First-principles data

Experimentally, CdO (Fm-3m) has a volume of 12.95 Å³/atom (diffraction). Within PW91, rock salt cadmium monoxide is found to have a V/N of 14 Å3/atom. Within PET-OMAD-S (machine-learned potential), SiMoN2 (R-3m) (remark: without LO-TO splitting) is found to have a maximum zone-center phonon frequency (no LO-TO splitting) of 696 1/cm. IrRh (Pmmm, no. 47) (-1.5% [001] uniaxial strain) was studied in r²SCAN, where its maximum first-shell bond length around rhodium equals 2.711 Å and its average strain perpendicular to the loading direction equals 0.352 %. Ga₂AlP₃ (I4̄m2, no. 119) (pressure: 2 GPa) was studied in PET-OMat-S (machine-learned potential), where its V/N equals 20 Å3/atom. Experiment gives KYS2 (R-3m) an optical gap of 4.01 eV (at room temperature, from photoluminescence excitation spectra, on an Eu-doped single crystal). KYS2 (R-3m) (on the lattice of KBiS2) was studied in HSE06@PBE, where its calculated band gap equals 3.6 eV. CdAl₂HfO₆ (P3̄m1, no. 164) (+3% equibiaxial strain in (0001), other strain components zero) was studied in PBE, where its E(ε) − E(0) equals 19.74 meV/atom and its ⟨σ_∥⟩ (tension positive) equals 8.834 GPa. Within PW91, Pb₂SSe (R3̄m, no. 166) (biaxially strained by +0.5% in the (0001) plane) is found to have a V/N of 29 Å3/atom. Experimentally, unstrained CdTe (F-43m) has a volume of 34.01 Å³/atom (diffraction). rock salt cadmium(II) telluride (-1.5% [110] uniaxial strain) was studied in PET-OMat-S (machine-learned potential), where its V/N equals 29 Å3/atom. Within PBE+D3(BJ), AsNbO₄ (Pmn2₁, no. 31) (+2.4% [001] uniaxial strain, lateral dimensions fixed) is found to have a mean distance to the closest neighbouring atom of 1.854 Å, a d_min(O–first shell) of 1.758 Å and a maximum first-shell bond length around oxygen of 2.055 Å. Within PBE, In₂PAs (R3̄m, no. 166) is found to have a length of lattice vector a of 3.973 Å, a lattice constant c of 19.76 Å, a mass density of 6.188 g/cc, a mean distance to the closest neighbouring atom of 2.800 Å and a d_min(In–any atom) of 2.776 Å. Within PBE, osbornite (titanium(III) nitride) (biaxially strained by +1.5% in the (001) plane) (remark: without LO-TO splitting) is found to have a maximum zone-center phonon frequency (no LO-TO splitting) of 519 1/cm. HfMoN₂ (P6̄m2, no. 187) (biaxially strained by -1% in the (0001) plane) was studied in BLYP, where its calculated band gap equals 0.0 eV. B2 PdMn (Pm-3m) was studied in RPBE, where its magnetization M equals 0.0 μB per atom. Measurements on Rb (Im-3m) find a volume of 87.10 Å³/atom (5 K, diffraction). Within PBEsol, Rb (Fm-3m) is found to have a V/N of 87 Å3/atom. A two-dimensional structure of hafnium(IV) sulfide (HfS₂) was studied in RPBE, where its CBM depth below vacuum equals 5.0 eV. In₃AsSb₂ (P3m1, no. 156) (biaxially strained by +1.5% in the (0001) plane) was studied in PBEsol (remark: doubtful), where its average DOS within approximately ±0.2 eV of the Fermi level equals 0.047 states/eV per atom. BaZrSb₆ (C2/m, no. 12) (biaxially strained by -1.2% in the (001) plane) was studied in PET-MAD-S 1.6 (machine-learned potential), where its V/N equals 31 Å3/atom. A sheet of Sb2Se3 (+2% biaxial strain in its plane) was studied in PBE, where its ionisation energy equals 5.3 eV. Measurements on GaAs (F-43m) find a Debye temperature of 360 K (effective value at 300 K). 2H-gallium monoarsenide was studied in PBEsol, where its Debye temperature Θ_D from the average sound velocity equals 326.1 K. Within PBE, BAl₂NP₂ (P3m1, no. 156) (remark: without LO-TO splitting) is found to have a maximum zone-center phonon frequency (no LO-TO splitting) of 859 1/cm. Within PBE, B3AlP2Sb2 (Amm2) is found to have a bulk modulus K of 92 GPa. Within PBEsol, ScAlN2 (P4/mmm) (-1.6% biaxial strain in the (110) plane) is found to have a lowest Γ-point phonon frequency excluding acoustic modes (imaginary reported as negative) of 138.9 1/cm. Within WC, PbGe₃ (P4̄m2, no. 115) is found to have an E_form of 0.2 eV per atom. Al₃SbP₂As₂ (Fmm2, no. 42) was studied in rSCAN, where its average DOS within approximately ±0.2 eV of the Fermi level equals 0.163 states/eV per atom.